Computed values

According to B3LYP, ordered InP0.5As0.5 [P-4m2, No. 115] (uniaxial strain ∥ [001]: +0.75%) has a calculated min. direct gap of 1.067 eV.
At the PBE level, ordered Ge0.75Sn0.25 [P-4m2, No. 115] (remark: doubtful) shows a mean density of states in a window of roughly ±0.2 eV centred on E_F of 0.065 states/eV per atom.
According to WC, ordered MgS0.625Se0.375 [P3m1, No. 156] has a formation energy per atom of -1.41 eV atom⁻¹.
According to r2SCAN, Fe3CoNi3 [Cm] has a net magnetization of 1.73 Bohr magnetons per atom.
According to MACE-MPA-0 (machine-learned potential), V2TaN3 [P-6m2, No. 187] has a compression modulus of 254 GPa.
According to PBE+D3(BJ), ZrGeTe4 [Cmc21, No. 36] has a cell volume per atom of 28.1 A^3/atom. When it is measured, the volume is 29.04 Å³/atom (150 K, diffraction).
At the r2SCAN level, CdY2S4 thiospinel ((001) in-plane biaxial strain of +1.5%) shows a CBM effective mass of 0.26 m_0.
According to PBE, MnBa2PAs [Cmc21, No. 36] has an a-axis length of 4.488 Å, a length of lattice vector b of 16.75 Å and a lattice parameter c of 8.047 Å.